Computed values

Cd2HgZnS4 (#6), +1.5% biaxial strain in the (001) plane by GLLB-SC → calculated band gap 1.7 eV
AgScS2 (P3m1) by HSE06 hybrid DFT → calculated band gap 2.6 eV
C4H2N4S4 (#15), at 4.5 GPa by DD-RSH-CAM → calculated band gap 5.2 eV
Ir7Ga (Fm-3m) by WC → calculated band gap 0.0 eV
Ti5Ta (#189) by HSE06 hybrid DFT → calculated band gap 0.0 eV
pyrite-type silicon dioxide (#205) by r2SCAN+D3(BJ) → calculated band gap 5.6 eV [lab value: SiO2 (amorphous, fused silica): band gap 9.0 eV (298 K)]
MoTaS4 (#187) by rVV10 → calculated band gap 0.0 eV
MnPt (platinum manganese) (#123) by r2SCAN meta-GGA → calculated band gap 0.0 eV [lab value: band gap 0 eV (metallic, no gap)]
ZnTe (P6422), -3% biaxial strain in the (10-10) plane by r2SCANh → calculated band gap 1.4 eV [lab value: unstrained ZnTe (F-43m): band gap 2.39 eV (2 K)]
AgInTeS (#24), +2% uniaxial strain along [100] by mBJ → calculated band gap 1.2 eV
Ta5Mo (#65) by HSE06 hybrid DFT → calculated band gap 0.0 eV
Ti8C2N3 (#12), at 12 GPa by HSE06 hybrid DFT → calculated band gap 0.0 eV
CS2 (carbon disulphide) (#60), at 6 GPa by HSE06+D3(BJ) → calculated band gap 2.5 eV
C2N4O4Te3 (#15), +2% uniaxial strain along [100] by HSE06+D3 → calculated band gap 1.3 eV
Cu4CdHgSn2Te8 (#38), at 8 GPa by SCAN0 → calculated band gap 1.3 eV
C22H15F2O6P (P1) by PBEsol+D3(BJ) → calculated band gap 3.4 eV
FeS (ferrous sulfide) (#194) by r2SCAN+SOC → calculated band gap 0.0 eV [lab value: FeS (phase not stated): band gap 0.1 eV]
Nb2Au (#12) by HSE06 hybrid DFT → calculated band gap 0.0 eV
SO2Cl2 (sulphuryl chloride) (#43) by r2SCAN+rVV10 → calculated band gap 4.7 eV
C3F3BrN2S3 (#11), on the lattice of C3H3BrN2S3 by PBEsol0 → calculated band gap 2.9 eV
pyrite-type SiN2, -1.2% biaxial strain in the (001) plane by r2SCAN meta-GGA → calculated band gap 5.9 eV
skippenite (Bi2Se2Te) (#166) by EV93 → calculated band gap 1.0 eV [lab value: Bi2Se2Te (alloy, R-3m): band gap 0.25 eV (ARPES at 10-80 K)]
InSc3N3Sb (#156) by r2SCAN+rVV10 → calculated band gap 0.0 eV
ordered ScP0.5Sb0.5 (#194) by TM → calculated band gap 0.0 eV